{"formula": "orthorhombic Ru2NS", "sg": "Pmm2", "xc": "LDA", "energy of formation [eV per atom]": 0.2}
{"formula": "NaCd2", "sg": "Fd-3m", "xc": "LDA", "calculated band gap [eV]": 0.0}
{"formula": "FeNi2O4", "sg": "Fd-3m", "case": "-0.75% biaxial strain in the (001) plane", "xc": "PBEsol", "remark": "doubtful", "volume [Å³ per atom]": 9}
{"formula": "Ni", "sg": "Fm-3m", "xc": "EAM (force field)", "shear modulus (Hill average) [GPa]": 86.38, "Young's modulus (Hill average) [GPa]": 223.6, "elastic constant C11 [GPa]": 247.0, "elastic constant C12 [GPa]": 148.4, "elastic constant C44 [GPa]": 125.7, "Poisson's ratio (Hill average)": 0.294, "measured": "shear modulus 76 GPa (electroformed), Young's modulus 207 GPa (bulk), C11 245 GPa (fcc), C12 154.9 GPa (fcc, 298 K), C44 125 GPa (cubic, single crystal, 298 K), Poisson's ratio 0.312 (fcc)"}
{"formula": "rock-salt yttrium monoselenide", "sg": "Fm-3m", "case": "+2.4% (001) biaxial strain, out-of-plane dimension fixed", "xc": "LDA", "lowest optical phonon at the zone centre (negative if imaginary) [cm⁻¹]": 191.3}
{"formula": "anatase-type SnO2", "sg": "I41/amd", "xc": "PBEsol", "calculated smallest direct gap [eV]": 1.864, "measured": "SnO2 (P42/mnm): band gap 3.6 eV (300 K, optical)"}
{"formula": "KNaSn7", "sg": "P3m1", "xc": "PBEsol", "remark": "doubtful: it includes the strain energy of another functional's geometry", "energy of formation [eV per atom]": -0.1}
{"formula": "Bi2Ga2As3Br3", "case": "two-dimensional crystal", "xc": "HSE06@PBE", "remark": "doubtful", "ionization potential [eV]": 5.9}